DFT-r2SCAN gives TiVFe₂ (space group P4/mmm, No. 123) ((001)-plane biaxial strain: +2%) (remark: doubtful) a magnetization M of 0.2 μB/atom.
DFT-r2SCAN predicts that TiN (space group P6₃/mmc, No. 194) (+2% [11-20] uniaxial strain) has a density of electronic states g(E) within roughly 0.2 eV on either side of the Fermi level of 0.479 states/eV per atom.
PET-OMat-S (machine-learned potential) predicts that CoCrGe₂ (space group P2₁, No. 4) (uniaxially strained by -3% along [001], zero transverse strain) has a strain energy of 9.262 meV per atom and a uniaxial normal stress (compression negative) of -7.936 GPa.
DFT-r2SCAN gives Nb2CN (space group P-3m1) (P-3m1 order with 8% unlike pairs) a theoretical energy gap of 0.0 eV.
rev-vdW-DF2 predicts that Re₄Te₇S (space group Cm, No. 8) has a density of electronic states g(E) within roughly 0.4 eV on either side of the Fermi level of 0.343 states/eV per atom.
DFT-r2SCAN predicts that MgCdW₂O₈ (space group P2, No. 3) (+3.6% [001] uniaxial strain) (remark: doubtful) has a directional harmonic mean hole mass ⟨1/mh*⟩⁻¹ of 1.905 mₑ.
DFT-PBE predicts that Hf₂NbO₆ (space group P-3m1, No. 164) (-2.4% [0001] uniaxial strain) has a strain energy of 3.365 meV per atom and a uniaxial normal stress (compression negative) of -3.845 GPa.
SevenNet-0 (machine-learned potential) predicts that V₆SnGe (space group Pm-3, No. 200) has a Hill shear modulus of 48.42 GPa, a Hill-averaged Young's modulus of 132.2 GPa, a single-crystal elastic constant C11 of 220.3 GPa, a single-crystal elastic constant C12 of 134.2 GPa and a single-crystal elastic constant C44 of 52.35 GPa.
MACE-MPA-0 (machine-learned potential) predicts that HfTiN₂ (space group Pmmn, No. 59) has an E_form of -1.7 eV atom⁻¹.
DFT-r2SCAN predicts that Zr₃PtS₈ (space group R-3m, No. 166) ((11-20)-plane biaxial strain: -3%) (remark: doubtful) has a CBM effective mass of 0.44 mₑ.
DFT-r2SCAN gives CaCdBr₄ (space group C2/m, No. 12) (remark: doubtful) a directional harmonic mean hole mass ⟨1/mh*⟩⁻¹ of 1.020 mₑ.
DFT-PBE gives a two-dimensional structure of BiGaSeTe₂ (lattice fixed to that of BiSbSeTe₂) a conduction band minimum below the vacuum level of 4.4 eV.
DFT-PBE predicts that antiperovskite La₃InC has a mean atomic volume of 29 A^3/atom.
In experiments on unstrained CsCl (Pm-3m), the band gap is 8.2 eV. GW (G₀W₀@LDA) predicts that CsCl (space group Pm-3m) (-3% biaxial strain in the (110) plane) has a theoretical energy gap of 7.6 eV.
SevenNet-l3i5 (machine-learned potential) gives FePd (space group P6₃/mmc, No. 194) ((0001)-plane biaxial strain: +1%) a mean atomic volume of 14 A^3/atom.
Experimentally, WO3 (P21/c) has a formation enthalpy of -842.9 kJ/mol, or -2.184 eV/atom. DFT-PBEsol gives WO₃ (space group P-42₁m, No. 113) an E_form of -2.2 eV atom⁻¹.